[PBE+D3(BJ)] CaCl2 (R-3m): volume = 27.3 Å³/atom [observed: CaCl2 (Pnnm): volume = 28.09 Å³/atom (diffraction)]